We ran vdW-DF3-opt2 on AlLaBi2O6 (No. 146) and found that its computed Eg is 2.8 eV. When Zn3CdSiO6 (No. 160) is calculated with SevenNet-l3i5 (machine-learned potential), the formation energy per atom is -1.4 eV/atom. When TaPt2S2Se4 (P3m1) (+2% uniaxial strain along [11-20]) is calculated with r2SCAN+D3(BJ), the DOS within ~0.2 eV of EF is 0.260 states/eV per atom, the strain energy per atom is 3.303 meV/atom and the longitudinal stress in uniaxial tension (+) or compression (−) is 2.491 GPa. We ran r2SCAN+SOC on ZrY4N5 (No. 87) and found that its formation energy per atom is -2.0 eV/atom. When Ag6AsPO8 (No. 146) is calculated with GW (G₀W₀@PBE), the computed Eg is 1.4 eV. We ran LAK on CuAg2PO4 (No. 1) (+1.6% uniaxial strain along [001], other dimensions held) and found that its CBM effective mass is 0.85 m0. When VReFe4 (F-43m) is calculated with PBEsol+DMFT, the largest paramagnetic-state d-shell local moment at long times is 0.942 Bohr magnetons, the highest instantaneous on-site magnetic moment of the d electrons is 2.027 Bohr magnetons and the quasiparticle mass enhancement is 2.119. When LaFeCuAl5 (Imm2) is calculated with DFT-r2SCAN, the DOS within ~0.2 eV of EF is 0.473 states/eV per atom. We ran r2SCAN+D3(BJ) on C13H10N4Te5 (No. 5) (remark: doubtful) and found that its CBM effective mass is 3.79 m0. We ran HSE12 on AlB3As4 (No. 160) (+3% uniaxial strain along [1-100], other dimensions held) and found that its computed Eg is 1.0 eV. When Zr3Ti3Sn2Ga (P-62m) is calculated with optB88-vdW (remark: doubtful: it includes the strain energy of another functional's geometry), the formation energy per atom is -0.4 eV/atom. We ran DFT-PBEsol on Ti2SbBi (No. 166) and found that its volume per atom is 22 Å^3/atom. When Cu3Pt2Co (No. 47) (+1% biaxial strain in the (001) plane) is calculated with DFT (LDA), the DOS within ~0.2 eV of EF is 0.735 states/eV per atom, the spin polarization near the Fermi level is -44.64 %, the maximum local spin moment is 1.772 Bohr magnetons, the orbital magnetic moment of the most magnetic element is 0.013 Bohr magnetons, the strain energy per atom is 2.780 meV/atom and the half-trace of the in-plane stress tensor (compression negative) is 3.575 GPa. We ran SevenNet-0 (machine-learned potential) on Sr2MgSO6 (Fm-3m) and found that its compression modulus is 148 GPa. When ruthenium tetroxide (No. 15) (-1% biaxial strain in the (001) plane) is calculated with r2SCAN+rVV10, the strain energy per atom is 0.630 meV/atom and the half-trace of the in-plane stress tensor (compression negative) is -0.468 GPa. When Ga2Ti4S (No. 12) (on the lattice of Zr4Ga2S) is calculated with DFT-PBEsol, the DOS within ~0.2 eV of EF is 1.003 states/eV per atom. We ran PET-MAD-S 1.6 (machine-learned potential) on ordered Cd0.2Hg0.6Zn0.2Se (No. 44) and found that its volume per atom is 28 Å^3/atom. When NiPd3Fe4 (No. 139) is calculated with DFT-PBEsol, the total magnetic moment per atom is 1.6 Bohr magnetons per atom. When Hf3ScC2S2 (No. 156) is calculated with MACE-MPA-0 (machine-learned potential), the C44 is 102.7 GPa, the Poisson's ratio (Hill) is 0.224, the longitudinal sound speed in the polycrystalline material is 5.773 km s⁻¹, the shear sound speed (polycrystalline) is 3.442 km s⁻¹ and the θD from elastic constants is 460.2 K. When Cu4YLi (No. 216) is calculated with DFT-r2SCAN, the formation energy per atom is -0.2 eV/atom. We ran DFT-PBEsol on Mn2Pt3Co4 (No. 12) (-3.6% biaxial strain in the (001) plane) and found that its volume per atom is 12 Å^3/atom. We ran r2SCAN+rVV10 on PbCl2-type stannous chloride (started as P21/c) and found that its computed Eg is 3.4 eV. Measurements on it find a band gap of 3.9 eV (300 K, diffuse reflectance). When AlGaZnS4 (No. 82) (+1.2% biaxial strain in the (001) plane) is calculated with DFT-r2SCAN, the CBM effective mass is 0.27 m0. When bismuth sulfide (No. 11) is calculated with MACE-MPA-0 (machine-learned potential), the volume per atom is 30 Å^3/atom. Measurements on Bi2S3 (Pnma) find a volume of 25.36 Å³/atom (diffraction). We ran DFT-HSE06 on ordered MnAl2.5Ga0.5 (No. 55) (remark: not the ground state) and found that its DOS within ~0.4 eV of EF is 0.300 states/eV per atom and its maximum local spin moment is 4.064 Bohr magnetons. We ran PBEsol+DMFT on MoSiO2 (No. 156) (at 1 GPa) and found that its largest paramagnetic-state d-shell local moment at long times is 0.106 Bohr magnetons, its highest instantaneous on-site magnetic moment of the d electrons is 1.623 Bohr magnetons and its quasiparticle mass enhancement is 1.103. When Al5NPAs3 (No. 160) is calculated with optPBE-vdW, the computed Eg is 0.0 eV. We ran optB86b-vdW on post-perovskite MgGeO3 (Cmcm) and found that its computed Eg is 3.0 eV. Measurements on MgGeO3 (Pbca) find an optical gap of 5.68 eV (polycrystal, 295 K, diffuse reflectance). When ordered GeS0.25Se0.75 (No. 6) (-1% uniaxial strain along [010]) is calculated with r2SCAN+rVV10, the volume per atom is 23 Å^3/atom. We ran MACE-MPA-0+D3(BJ) (machine-learned potential) on silver metasilicate (No. 19) (-1.6% uniaxial strain along [010]) and found that its volume per atom is 14 Å^3/atom. In experiments on unstrained Ag2SiO3 (P212121), the volume is 13.35 Å³/atom (diffraction). We ran EAM (force field) on Ag2Co3Ti2 (No. 160) and found that its volume per atom is 15 Å^3/atom. We ran HSE06+D3(BJ) on PdPt2Se6 (No. 162) (P-31m order with 33% unlike pairs) and found that its computed Eg is 0.0 eV.